Computed values

stannite-type Cu2MnSnS4 / PBE / formation energy -0.4 eV per atom
Si2 V1 in I4/mmm / r2SCAN / formation energy -0.4 eV per atom; vs observed: Si2 V1 (P6222): formation enthalpy -30 kcal/mol (298 K)
F6 Rb2 Tc1 in P-3m1 / r2SCAN / density 4.31 g/cm³ / energy above competing phases -67 meV/atom / cohesive energy 4.32 eV/atom
Al3 Co2 O20 V5 in Cmcm / r2SCAN / magnetic moment 0.0 μB per atom
Hf2RhCu in Fm-3m / r2SCAN / volume 17 Å³ per atom
Cs2 Na1 P7 in Cm / HSEsol / volume 29 Å³ per atom
Nb1 S4 Tl3 in I-43m / r2SCAN / density 6.00 g/cm³ / energy above competing phases -54 meV/atom / cohesive energy 3.86 eV/atom
Rb2PtS2 in Immm / DD-r²SCANH with spin-orbit coupling / calculated band gap 3.0 eV
Fe4 Li3 N6 Sr3 in P1 / PBE / calculated band gap 0.0 eV
F4 K1 Lu1 in Cmcm / r2SCAN / volume 18 Å³ per atom
O7 Pb2 Y2 in Fd-3m / r2SCAN / formation energy -2.3 eV per atom
Au2ICl3 in P3112 / HSE06 / calculated least direct gap 2.02 eV
As2 Co2 O5 in C2 / a learned potential, which relaxed it where DFT didn't / volume, as a learned potential alone relaxes it 15.57 Å³ per atom / formation energy, as a learned potential alone relaxes it -1.298 eV per atom / energy above rivals, as a learned potential alone relaxes it 78 meV per atom
Mn2 Pd1 Rh1 in I4/mmm / r²SCAN+rVV10 / volume 14 Å³ per atom
Ca1 F4 H2 in Fddd / PBE / calculated least direct gap 7.60 eV
ThRhAs in F-43m / r²SCAN+rVV10 / formation energy -1.2 eV per atom
I4 K2 Pd1 in P4/mmm / r²SCAN+rVV10 / density 4.05 g/cm³ / energy above competing phases 34 meV/atom / cohesive energy 2.78 eV/atom
Ag3AuTe2 in Pc / r²SCAN+rVV10 / bulk modulus 33 GPa; vs observed: Ag3AuTe2 (cubic petzite, I4132): bulk modulus 52 GPa (powder, high-pressure XRD)
Cu1 Lu1 Mg1 in P-62m, spin polarization neglected / r2SCAN / bulk modulus 69 GPa
Ca2PI in R-3m / r2SCAN / calculated band gap 2.0 eV
Ag1 Rh2 Te4 Y3 in I-42d / r²SCAN+rVV10 / shear modulus 38.9 GPa / Young's modulus 101 GPa
alpha-B6O / PBE / formation energy -0.7 eV per atom
elpasolite Cs2NaInF6 / HSE06 / volume 18 Å³ per atom; vs observed: volume 17.65 Å³/atom (diffraction)
belloite (Cu(OH)Cl) / HSE06 / calculated band gap 3.3 eV; vs observed: band gap 2.4 eV (monoclinic Phase-I, powder, UV/Vis absorption)
Cu1 F6 Ni1 in P-1 / r²SCAN+U / lead of parallel spins with both orders on one structure -80.9 meV per magnetic atom / change of the lead of parallel spins for each 1% more volume -1.77 meV per magnetic atom / excess volume of parallel spins over the opposed order -1.19 % / size of the moments with parallel spins over that in the opposed order 1.06
Ca2Cr2Si2C in I4/mmm / r²SCAN+rVV10 / calculated band gap 0.0 eV
Hf1 Zn6 Zr1 in Fm-3m / r2SCAN / magnetic moment 0.0 μB per atom
NaAuO2 in C2/m / PBE / formation energy -0.8 eV per atom
Cs3 K4 Pb8 in R-3m / r2SCAN / volume 45 Å³ per atom
1T-NbTe2 in P-3m1 / r²SCAN+rVV10 / volume 27 Å³ per atom; vs observed: NbTe2 (C2/m): volume 26.20 Å³/atom (diffraction)
Ba2 Be1 Bi1 N1 in P2_1/m / HSE06 / calculated least direct gap 1.44 eV
reidite (ZrSiO4) / HSE06 / calculated least direct gap 6.14 eV / density 5.19 g/cm³ / energy above competing phases 78 meV/atom; vs observed: density 5.19 g/cm³ (scheelite type)